DFT results

DFT (PBEsol) run on Ti1 V1 Zn4 in #123 finished: calculated bandgap energy = 0.0 eV
DFT (PBEsol) run on ordered Mg0.2Hg0.8S0.2Te0.8 in #119, biaxially strained by +1.5% in the (001) plane, cell otherwise fixed finished: calculated bandgap energy = 0.0 eV
DFT-LDA run on F2 O6 P2 Te1 in #147, -0.5% (0001) biaxial strain finished: calculated bandgap energy = 3.9 eV
DFT (PBEsol) run on Cs1 F5 Rb1 Sb1 in #38, -1.6% (100) biaxial strain finished: calculated bandgap energy = 4.7 eV
HISS+SOC run on Pb2SeTe in R-3m, +3% biaxial strain in the (0001) plane, other dimensions held finished: calculated bandgap energy = 0.3 eV; vs experiment: unstrained PbSe0.5Te0.5 (alloy, Fm-3m): band gap 0.3 eV (300 K, optical gap)
HSE06+D3(BJ) run on S3 Se3 Sn2 Zr1 in #156, -1% (0001) biaxial strain finished: calculated bandgap energy = 0.9 eV
M05 run on O9 Pb3 Sr1 Ta2 in #176 finished: calculated bandgap energy = 4.4 eV
BEEF-vdW run on Hf1 Pt3 Sn3 Zr2 in #38, fixed HfZr2Pt3Zn3 cell finished: calculated bandgap energy = 0.0 eV
evGW0@r2SCAN run on Cd1 K4 P2 in #166 finished: calculated bandgap energy = 2.1 eV
optB86b-vdW run on Ba3Hf2O7 in I4/mmm, +1.5% biaxial strain in the (100) plane, other dimensions held finished: calculated bandgap energy = 3.6 eV
HSE06 hybrid DFT run on SnPbScI7 in Cm finished: calculated bandgap energy = 2.5 eV
r2SCANh run on Al3 As1 Sb2 in #115 finished: calculated bandgap energy = 1.6 eV
HSE06 hybrid DFT run on RbRaF6 in Pm-3, +2% uniaxial strain along [001], other dimensions held finished: calculated bandgap energy = 0.0 eV
optB86b-vdW run on SrPbHf2O6 in Imm2, +2% uniaxial strain along [001], other dimensions held finished: calculated bandgap energy = 3.5 eV
vdW-DF3-opt2 run on Sc2O2Se in P-3m1 finished: calculated bandgap energy = 1.0 eV
WC run on Mg1 Sc2 Zr1 in #47 finished: calculated bandgap energy = 0.0 eV
RS-DDH run on La1 O8 Sc1 Ta2 in #5, -1% (100) biaxial strain finished: calculated bandgap energy = 5.8 eV
r2SCAN+D3(BJ) run on Ba3 Ge1 O2 S3 in #35 finished: calculated bandgap energy = 3.0 eV
r2SCAN meta-GGA run on S2 Sc3 Se2 in #12, +3% (001) biaxial strain finished: calculated bandgap energy = 0.0 eV
HSE06 hybrid DFT run on Ga1 N2 S1 Ti4 in #187 finished: calculated bandgap energy = 0.0 eV
HSE06 hybrid DFT run on ScNbO4 in C2/m, +1.6% biaxial strain in the (001) plane finished: calculated bandgap energy = 4.8 eV; vs experiment: unstrained ScNbO4 (monoclinic wolframite-type, P2/c): band gap 4.8 eV (powder, UV-vis diffuse reflectance)
BEEF-vdW run on C1 Mo2 Zn2 in #194 finished: calculated bandgap energy = 0.0 eV
GW (G₀W₀@r2SCAN) run on Pt1 S2 Se2 Zr1 in #156, fixed TiPtS2Se2 cell finished: calculated bandgap energy = 0.6 eV
mBEEF run on ordered K0.5Na0.5TlBr2 in #10 finished: calculated bandgap energy = 3.7 eV